r²SCAN+rVV10 predicts that an isolated sheet of ordered W<sub>0.5</sub>Mo<sub>0.5</sub>O<sub>3</sub> (Pmn2<sub>1</sub>, No. 31) (1 layer) has a mean electron effective mass of 0.52 electron masses.
As measured, bulk InS2Tl (monoclinic layered, C2/c) has a band gap of 2.23 eV (300 K, optical measurements). r²SCAN+rVV10 predicts that the (100) facet of TlSe-type InS<sub>2</sub>Tl (11.6 Å film) has a calculated band gap of 1.36 eV.
optB88-vdW gives the (110) facet of AsNb (I4<sub>1</sub>md, No. 109) (6.1 Å film) a work function of 4.06 eV.
Measurements on ClOV (Pmmn) find an ordered moment of 1.3 μB (for V, roughly, at 2 K, by neutron diffraction, on a powder). Measurements on unstrained ClOV (Pmmn) find a band gap of 2.0 eV. PBE0 predicts that ClOV (Pmmn, No. 59) (under +1.5% of biaxial strain in the (001) plane) has a calculated widest gap near the Fermi level of 3.321 eV, a calculated gap between filled and empty levels of 3.321 eV and a largest spin moment on one atom of 1.876 μB.
HSE predicts that the (11-20) facet of GeMgN<sub>2</sub> (P3m1, No. 156) (4.8 Å film) has an ionization potential of 6.01 eV.
PBE+D3(BJ) gives an isolated sheet of HfS<sub>2</sub>Se<sub>2</sub>Zr (Cm, No. 8) (1 layer) a cleavage energy of 0.41 J/m².
LDA gives a (010) slab of Cu<sub>2</sub>Ni (about 11 Å thick, with Ag for the outermost Cu) a density of states within about 0.2 eV of the Fermi level of 0.730 states/eV per atom and a spin polarisation near the Fermi level of -11.01 %.
LDA predicts that Sn at the Au position in AuF<sub>4</sub>Na (I4/mcm, No. 140) (1 in 4) has a net spin moment of the cell of 1 μB and a largest spin moment on one atom of 0.572 μB.
Experimentally, Cu2O (Pn-3m) has a band gap of 2.0 eV (0 K). PBEsol0 predicts that cuprite (Cu<sub>2</sub>O) has a calculated band gap of 2.71 eV.
PBE+D3(BJ) gives the (11-20) facet of AsGaInP (R3m, No. 160) (8.1 Å film) a calculated band gap of 1.21 eV.
GGA-PBEsol gives Sc at the Ta position in Si<sub>6</sub>TaW<sub>2</sub> (C2/m, No. 12) (1 in 5) a density of states within about 0.4 eV of the Fermi level of 0.219 states/eV per atom.
SevenNet-0 (machine-learned potential) gives Al<sub>3</sub>GaIn<sub>2</sub>O<sub>12</sub>Sc<sub>2</sub> (R3, No. 146) a bulk modulus of 167 GPa.
r²SCAN gives neutral antisite Ga on the P sublattice in GaP (R-3m, No. 166) (under +0.75% of biaxial strain in the (0001) plane, 28-atom cell) (remark: doubtful: the moment doesn't fit the electron count, so bands are partly filled on this k-mesh) a net spin moment of the cell of 1.103 μB and a largest spin moment on one atom of 0.122 μB.
HSEsol predicts that a sheet of In2SeS (P-3m1) (3 layers) (remark: doubtful) has an ionization potential of 6.36 eV.
GGA-PBEsol predicts that Bi<sub>2</sub>Li<sub>3</sub>Y (P-3m1, No. 164) (remark: doubtful) has a density of states within about 0.2 eV of the Fermi level of 0.075 states/eV per atom.
revPBE gives the (11-20) facet of Hg<sub>2</sub>La (P6/mmm, No. 191) (7.5 Å film) (remark: doubtful: it includes the strain energy of another functional's geometry) a surface energy of 0.63 J/m².
MS2 predicts that the (001) facet of rock-salt AlAs (13.1 Å film) has a work function of 4.78 eV.
GGA-PBEsol gives a neutral Sb vacancy in a sheet of AlSb (36-atom cell, Al-rich) (remark: doubtful: a reported test of magnetic order or of stability may not show what is said of it) a formation energy of -0.26 eV.
RPBE predicts that Au at the Ni position in MgNi (Pm-3m, No. 221) (1 in 16) has a density of states within about 0.4 eV of the Fermi level of 0.493 states/eV per atom.
PBE+D3(BJ) predicts that an isolated sheet of ordered GaTe<sub>0.5</sub>Se<sub>0.5</sub> (R3m, No. 160) (2 layers) (remark: doubtful) has an ionization potential of 4.83 eV.
GGA-PBE gives the (11-20) facet of ordered CdS<sub>0.5</sub>Te<sub>0.5</sub> (R3m, No. 160) (6.7 Å film) an ionization potential of 5.54 eV.
PET-OMat-S (machine-learned potential) predicts that the (010) surface of Ta2WMo2 (Fmmm) (6.8 Å film) has a surface energy of 2.71 J/m².
GGA-PBE predicts that the (110) facet of full-Heusler MnNi<sub>2</sub>Sn (6.4 Å film) has a work function of 4.46 eV.
GGA-PBEsol predicts that the (11-20) facet of BaHfS<sub>3</sub> (P3m1, No. 156) (4.4 Å film) has a calculated band gap of 2.76 eV.